When rhombohedral perovskite NbKO₃ is calculated with PBEsol, the unit-cell parameter a is 5.657 Å and the length of lattice vector c is 6.945 Å.
When Si-site P (P_Si) (site 1 of 4) in monoclinic GeSi₄C₄Sn (Cm) (1 out of 12) is calculated with PBE (remark: doubtful), the density of states within about 0.4 eV of the Fermi energy is 0.136 states/eV per atom.
We ran HSE06@PBE on the trigonal AlIn₂P₃ (112̄0) surface (P3m1) (film thickness 8.1 Å) and found that its calculated energy band gap is 2.06 eV.
We ran r2SCAN on W substituting for Mo in Ti2NbMoN4 (P-3m1) (1 in 4) and found that its substitution energy E_sub is 0.36 eV.
When the monoclinic ordered Mg₀.₅Zn₀.₅O (010) surface (Cm) (film thickness 8.2 Å) is calculated with PBEsol, the electron affinity (EA) is 3.66 eV.
When the (11-20) surface of MgZnSe2 (R3m) (6.2 Å film) is calculated with HSE06@PBE, the calculated energy band gap is 3.15 eV.
We ran PBEsol on Bi substituting for Pb (site 2 of 2) in Pb2SnTiO6 (R3m) (1 in 6) (remark: doubtful) and found that its net spin magnetization integrated over the cell is 0.416 μB and its highest spin moment of any atom is 0.189 μB.
When orthorhombic Al₆Ca₂Sr₂O₁₃ (Fmm2) is calculated with rigid-ion Morse (force field), the atomic volume is 15.3 A^3/atom.
When the rhombohedral ZnK₄As₂ (112̄0) surface (R3̄m) (film thickness 5.7 Å) is calculated with PBE0@PBE, the valence band maximum below the vacuum level is 2.91 eV.
When cubic ZnO (F4̄3m) is calculated with SevenNet-0+D3(BJ) (machine-learned potential), the atomic volume is 12.1 A^3/atom. Experiment gives ZnO (P63mc) a volume of 11.80 Å³/atom (diffraction).
When a neutral Sn interstitial in SnSi3 (Pmma) (32-atom cell, Si-rich) is calculated with PBEsol (remark: doubtful: it includes the strain energy of another functional's geometry), the E_form is 1.27 eV.
We ran PET-OMat-S (machine-learned potential) on Al substituting for Sn in SnSi7 (P3m1) (1 in 4) and found that its substitution energy E_sub is -0.24 eV.
When trigonal ordered In₀.₇₅Al₀.₂₅P (P3m1) is calculated with PET-OMat-S+D3(BJ) (machine-learned potential), the atomic volume is 24.1 A^3/atom.
When Be2Br3Cl (Cm) is calculated with rev-vdW-DF2, the CBM effective mass is 0.35 m₀.
We ran r2SCAN on neutral Ta on the W site (Ta_W) in orthorhombic WTaN₂ (Pmm2) (32 atoms per supercell) and found that its density of states within about 0.4 eV of the Fermi energy is 0.352 states/eV per atom.
When the (11-20) surface of ZrMoN2 (P-6m2) (8.9 Å film) is calculated with LDA, the density of states within about 0.2 eV of the Fermi energy is 0.662 states/eV per atom.